DFT results

Calculations on MnP-type palladium monosilicide (+1.5% biaxial strain parallel to (001)) with rev-vdW-DF2 yield a density of states within about 0.2 eV of the Fermi level of 0.289 states/eV per atom.

Calculations on Cr<sub>4</sub>AlSnC<sub>2</sub> [P-6m2] with GGA-PBEsol yield a density of states within about 0.2 eV of the Fermi level of 0.940 states/eV per atom, a spin polarisation near the Fermi level of -6.54 % and a largest spin moment on one atom of 0.501 μB.

With GGA-PBE, we obtain for TiVO<sub>4</sub> [I-4m2] (+0.5% uniaxial deformation along [001]) a density of states within about 0.2 eV of the Fermi level of 0.549 states/eV per atom, a spin polarisation near the Fermi level of 95.71 %, a largest spin moment on one atom of 0.795 μB, an energy relative to the unstrained cell of 0.089 meV/atom and a uniaxial stress, positive in tension of 0.453 GPa.

With GGA-PBEsol, we obtain for KAlHf<sub>2</sub>O<sub>6</sub> [Fm-3m] a density of states within about 0.2 eV of the Fermi level of 0.473 states/eV per atom.

With GGA-PBE, we obtain for TaSi<sub>3</sub>C<sub>2</sub>Ge<sub>2</sub> [Pm] a density of states within about 0.2 eV of the Fermi level of 0.322 states/eV per atom.

Calculations on HfPt<sub>3</sub>Si<sub>4</sub> [Pm] (+2.4% uniaxial deformation along [100]) with LDA (VWN) yield a density of states within about 0.2 eV of the Fermi level of 0.493 states/eV per atom.

With GGA-PBEsol, we obtain for MnPtNi [P3m1] (on the lattice of MnFeNi) a density of states within about 0.2 eV of the Fermi level of 1.234 states/eV per atom, a mean Fermi velocity of 3.439 10⁵ m/s, a Drude plasma energy (mean over directions) of 7.142 eV, a Drude plasma energy (in the basal plane) of 7.726 eV, a Drude plasma energy (along c) of 5.801 eV and a resistivity times mean free path, ρλ (mean over directions) of 4.462 10⁻¹⁶ Ω m².

With WC, we obtain for rock-salt chromium nitride [Fm-3m] (remark: not the ground state) a density of states within about 0.2 eV of the Fermi level of 1.199 states/eV per atom, a spin polarisation near the Fermi level of 58.85 % and a largest spin moment on one atom of 1.831 μB. Experimentally, it has an ordered moment of 2.4 μB (for Cr, in the orthorhombic phase below the Néel point, by neutron diffraction).

Calculations on a sheet of HfPtS2Te2 with r²SCAN yield a density of states within about 0.2 eV of the Fermi level of 0.218 states/eV per atom.

With PBE+D3(BJ), we obtain for LiIn [Pm-3m] a density of states within about 0.2 eV of the Fermi level of 0.289 states/eV per atom and a mean Fermi velocity of 12.43 10⁵ m/s.

Calculations on B<sub>2</sub>NSb [C2/m] with DFT-LDA yield a density of states within about 0.2 eV of the Fermi level of 0.103 states/eV per atom.

With GGA-PBE, we obtain for a sheet of TiSnS4 a density of states within about 0.2 eV of the Fermi level of 0.135 states/eV per atom.